First-principles data

rMS-RPBEl gives Cu2PdAuSn2 (P4/nmm) (remark: doubtful: it includes the strain energy of another functional's geometry) an enthalpy of formation of -0.22 eV/atom.
PET-MAD-S 1.6 (machine-learned potential) predicts that BaYCu2Ga2 (P-3m1) has a frequency of the lowest Γ-point optical mode (negative values denote imaginary frequencies) of 53.59 cm⁻¹.
HSE06 gives NaLiSc2S4 (P3m1) an average electron effective mass of 0.79 m_0.
WC predicts that Fe3Co2PdNi6 (Pm) has a calculated E_gap of 0.00 eV.
PBEsol predicts that Cs2PdF6 (Fm-3m) has a bulk modulus K of 17 GPa.
r2SCAN predicts that V2FeC2 (Cmc21) has a cell volume per atom of 9.5 Å^3/atom.
r2SCAN predicts that Ti3FeO6 (Cmc2_1) has a magnetic moment of 0.20 μ_B/atom.
TM predicts that Ba2ScSnO6 (Fm-3m) has a calculated E_gap of 0.00 eV.
PBEsol predicts that ordered Ba0.25Ca0.75O (Cmmm) (at 3 GPa) has a cell volume per atom of 15.0 Å^3/atom.
MACE-MPA-0 (machine-learned potential) predicts that FePdNi (C2/m) has an arithmetic mean of the Voigt and Reuss shear moduli of 70.33 GPa, a Young's modulus (Voigt–Reuss–Hill average) of 186.4 GPa, a VRH Poisson's ratio of 0.326, a v_L (polycrystal) of 5.374 km s⁻¹, a S-wave velocity of the polycrystalline material of 2.733 km s⁻¹ and an elastic-constant Debye temperature T_D of 387.9 K.
r²SCAN-L predicts that Pt5SSe8Te (P3m1) (+2% biaxial strain in the (0001) plane, other dimensions held) has a calculated E_gap of 0.00 eV.
r²SCAN+rVV10 predicts that PtS2O8 (C2/m) has a lattice parameter along the a axis of 9.575 Å, a lattice parameter c of 4.553 Å, a calculated density of 4.628 g/cm^3, an average distance from each atom to its closest neighbor of 1.525 Å and an angle β between the conventional lattice vectors a and c of 101.1 °.
r2SCAN gives Pt2Ni2AgRu3 (Amm2) a calculated density of 13.92 g/cm^3 and an average distance from each atom to its closest neighbor of 2.568 Å.
r²SCAN50 gives In3Al2PSb4 (C2) (+1.5% biaxial strain in the (001) plane) a calculated minimum direct band gap of 2.917 eV.
r2SCAN gives MnFe4Pd2Ni (P4/mmm) (+2.4% uniaxial strain along [100]) (remark: doubtful: two programs disagree under PBEsol) an absorption index k at 589 nm of 3.752 and an absorption index k at 193 nm of 1.741.
Measurements on unstrained Cu2CdSnS4 (tetragonal, I-42m) find a band gap of 1.38 eV. SCAN0 predicts that stannite-type copper cadmium tin sulfide (-0.5% uniaxial strain along [110]) has a calculated E_gap of 2.04 eV.
HSE06+D3(BJ) predicts that C6H6N2O2Te (P-1) (+2% biaxial strain in the (001) plane) has a calculated E_gap of 3.02 eV.
HSE06 predicts that Li4UO5 (I4/m) (+2.25% biaxial strain in the (001) plane) (remark: without LO-TO splitting) has a highest phonon wavenumber at q = 0 (without LO–TO splitting) of 744 cm⁻¹.
PBEsol predicts that Zn2CdSnO4 (Imm2) has a calculated minimum direct band gap of 1.068 eV.
r2SCAN gives Pb3SiSe (Imma) (on the lattice of Ba3SiSe) an average distance from each atom to its closest neighbor of 2.985 Å and an average distance from the Pb site to its first coordination shell of 3.221 Å.
r²SCAN+D3(BJ) gives C10H10O2S2 (C2/c) an average electron effective mass of 2.45 m_0.
As measured, unstrained C5H8F4N2O (C2/c) has a volume of 9.04 Å³/atom (93 K, diffraction). rVV10 predicts that C5H8F4N2O (C2/c) (+0.75% biaxial strain in the (001) plane) has a cell volume per atom of 8.7 Å^3/atom.
PET-OMat-S (machine-learned potential) gives LuVNO (P4/mmm) (+4.5% biaxial strain in the (001) plane, other dimensions held) a strain-induced change in total energy of 56.02 meV per atom and a mean in-plane stress (negative in compression) of 14.55 GPa.
PBEsol predicts that HfV6P4 (P-6m2) (remark: without LO-TO splitting) has a highest phonon wavenumber at q = 0 (without LO–TO splitting) of 507 cm⁻¹.